Formula & Space group & System & Method & Remark & Result & experiment \\
\hline
Ni5GaP & P4/mmm & -0.8% biaxial strain in the (100) plane & SCAN+rVV10 & - & average DOS within approximately ±0.2 eV of the Fermi level 0.168 states/eV per atom & - \\
Nb4W5Mo & P4/mmm & uniaxially strained by -2.4% along [100] & DFT-PBEsol & - & average DOS within approximately ±0.2 eV of the Fermi level 0.503 states/eV per atom; strain energy 11.15 meV per atom; stress along the uniaxial loading direction (positive for tension) -8.953 GPa & - \\
Ca2FeMoO6 & P4/mmm & fixed Sr2FeMoO6 cell & DFT-r2SCAN & doubtful & average DOS within approximately ±0.2 eV of the Fermi level 0.196 states/eV per atom; electron spin polarization in an energy window around EF -73.77 %; largest on-site spin moment 4.030 Bohr magnetons & unstrained Ca2FeMoO6 (P21/c): ordered moment = 4 μB (for Fe, neutron diffraction) \\
Ti2CoPd2Si4 & P-3m1 & uniaxially strained by -0.8% along [11-20] & v2-sregTM & - & average DOS within approximately ±0.2 eV of the Fermi level 0.590 states/eV per atom & - \\